DFT results

formula	space group	method	V/N [Å³/atom]	experiment
tetragonal Co₃Ta	#139	r2SCAN+rVV10	12.0	Co3Ta (Pm-3m): volume = 12.36 Å³/atom (diffraction)